v2-sregTM run on PtIn₄(101) in P4/nbm, 8.5 Å slab finished: calculated bandgap energy = 0.00 eV
PBEsol run on LaScNi₂Sn₂(101̄0) in P3̄m1, 11.5 Å slab finished: DOS near EF (about ±0.2 eV) = 0.861 states/eV per atom
HSE12s+SOC run on TaWReS₆ in Cm finished: calculated lowest direct band-gap energy E_dir = 1.412 eV, directionally averaged hole effective mass (harmonic mean) = 0.722 m0
r²SCAN run on Fe₃PtNi₄ in Pmmm, neutral platinum vacancy, 32-site supercell finished: DOS near EF (about ±0.4 eV) = 0.692 states/eV per atom, spin polarization near the Fermi level = -57.20 %, M_tot per cell = 48.29 μB, largest atomic spin magnetic moment = 3.242 μB
optB88-vdW run on Sc₂In₂GaN₅(010) in Immm, 6.8 Å slab finished: calculated bandgap energy = 0.61 eV
HISS run on InCrO3 in Pnma, (100) surface, 8.0 Å film (remark: not the ground state) finished: largest atomic spin magnetic moment = 2.598 μB
vdW-DF3-opt2 run on RhPt₂Al₃, (110) film, ca. 8 Å thick finished: DOS near EF (about ±0.2 eV) = 0.361 states/eV per atom
r²SCAN run on NaMoO₃F(010) in P2₁/m, 3.7 Å slab finished: electron affinity = 4.21 eV
r²SCAN+rVV10 run on Sc₃Ag₄Ge₂ in P31m finished: DOS near EF (about ±0.4 eV) = 0.440 states/eV per atom
r²SCAN run on La₄GeAsS₂ in P2/m finished: DOS near EF (about ±0.4 eV) = 0.277 states/eV per atom
r²SCAN run on La4N2O3 in C2/m, neutral O vacancy (6-fold site), 45-atom cell finished: M_tot per cell = 0.000 μB, largest atomic spin magnetic moment = 0.000 μB
HSE06 run on CoSn2 in I4/mcm, Pt substituting for Sn, 1 in 16 (remark: doubtful: this method may have relaxed the cell to another structure than the given one) finished: DOS near EF (about ±0.4 eV) = 0.370 states/eV per atom
HSEsol run on D024 TiPt₃(0001) in P6₃/mmc, 6.7 Å slab finished: electron work function = 5.37 eV; vs observed: TiPt3 (Pm-3m): work function 5.02 eV (single crystal, (111) face, ultraviolet photoelectron spectroscopy)
PBEsol run on LaAg2Si2 in I4/mmm, (100) surface, 4.3 Å film finished: electron work function = 3.76 eV
MGGAC run on cesium hexachlororuthenate (Cs₂RuCl₆) in Fm3̄m, strontium replacing cesium, sublattice concentration 1/8 finished: M_tot per cell = 7 μB, largest atomic spin magnetic moment = 1.594 μB
optB88-vdW run on NbPdSi in Pnma finished: DOS near EF (about ±0.4 eV) = 0.570 states/eV per atom